When monoclinic Tl2CeSnTe4 (thallium cerium tin telluride) (#10) is calculated with r2SCAN+rVV10, the calculated bandgap is 0.0 eV.
When orthorhombic LaRh5P2 (lanthanum rhodium phosphide) (#71) is calculated with DFT-r2SCAN, the calculated bandgap is 0.0 eV.
We ran DFT-HSE06 on tetragonal Rb5Br4F (#79) and found that its calculated bandgap is 5.5 eV.
We ran DFT-HSE06 on monoclinic Ca3AlP3 (calcium aluminum phosphide) (#14) and found that its calculated bandgap is 2.2 eV.
When inverse spinel nickel cobalt oxide (#91) is calculated with DFT-HSE06, the calculated bandgap is 0.0 eV.
We ran DFT-HSE06 on orthorhombic LiNb2O5 (lithium niobium oxide) (#63) and found that its calculated bandgap is 0.0 eV.
We ran GW (G0W0 from r2SCAN) on Bi2WO6 (C2/m) and found that its calculated bandgap is 3.3 eV.
When orthorhombic K3Sm(BO3)2 (#62) is calculated with DFT-HSE06 (remark: 4f levels left out), the calculated bandgap is 5.2 eV.
We ran DFT-HSE06 on triclinic InSe3 (indium selenide) (#1) and found that its calculated bandgap is 0.9 eV.
When orthorhombic SrPdO3 (strontium palladium oxide) (#20) is calculated with DFT-HSE06, the calculated bandgap is 2.5 eV.
We ran DFT-HSE06 on trigonal Na3TcO5 (sodium technetium oxide) (#152) and found that its calculated bandgap is 3.0 eV.
When RbMnZrS3 (Cmcm) is calculated with DFT-HSE06, the calculated bandgap is 0.0 eV.
When tetragonal BaPdIn2Sn intermetallic (#107) is calculated with DFT-HSE06, the calculated bandgap is 0.0 eV.
When orthorhombic HoYAg2Te4 (holmium yttrium silver telluride) (#35) is calculated with DFT-HSE06 (remark: 4f levels left out), the calculated bandgap is 1.4 eV.
When tetragonal KNaCdTe2 (potassium sodium cadmium telluride) (#119) is calculated with DFT-HSE06, the calculated bandgap is 1.8 eV.
When La2TeO6 (P21/c) is calculated with DFT-HSE06, the calculated bandgap is 5.4 eV. Experiment gives La2TeO6 (P212121) an optical gap of 4.3 eV (roughly, at an unstated temperature, from a diffuse-reflectance Tauc plot, on a powder).